## KIO4 (space group I41/a)
rev-vdW-DF2 results
enthalpy of formation: -0.78 eV atom⁻¹
experimental value: formation enthalpy -467.2 kJ/mol (298 K)

## NaScSe2 (space group Pmmn)
r²SCAN results
ρ$_{calc}$: 4.08 g/cm3
E$_{coh}$: 4.34 eV atom⁻¹

## I (space group #229)
GGA-PBE results
site magnetic moment (max.): 0.08 μ_B
μ_0M_s: 0.03 T
magnitude of the spin polarization at the Fermi level: 2 %

## AgAsSeS (space group #7)
HSE results
theoretical E$_g$: 0.70 eV

## KInAt4 (space group I41/a)
r²SCAN results
ρ$_{calc}$: 5.55 g/cm3
energy relative to the most stable decomposition products: 28 meV/atom

## Ba2YGaTe5 (space group P-1)
r²SCAN results
average volume per atom: 36.3 A^3/atom
experimental value: Ba2YGaTe5 (Cmc21): volume 34.73 Å³/atom (153 K, diffraction)

## Ba$_3$PBr$_3$ (space group #47)
r²SCAN results
enthalpy of formation: -2.12 eV atom⁻¹

## Pu2C3-type La$_2$C$_3$
GGA-PBE results
enthalpy of formation: -0.17 eV atom⁻¹

## ZnSb2O6 (space group P-31m)
HSE results
theoretical E$_g$: 3.51 eV
experimental value: ZnSb2O6 (P42/mnm): band gap 3.31 eV (single crystal, 295 K, UV-vis absorption edge)

## Li7SiF3 (space group P4/mmm)
r²SCAN results
enthalpy of formation: -1.64 eV atom⁻¹

## OsEu$_2$H$_6$ (space group #186)
r²SCAN results
site magnetic moment (max.): 6.78 μ_B
μ_0M_s: 1.60 T
energy of the lowest non-ferromagnetic order relative to the ferromagnetic state: 14 meV per magnetic atom

## Mn$_7$F$_{18}$ (space group #148)
r²SCAN+U+rVV10 results
average volume per atom: 12.9 A^3/atom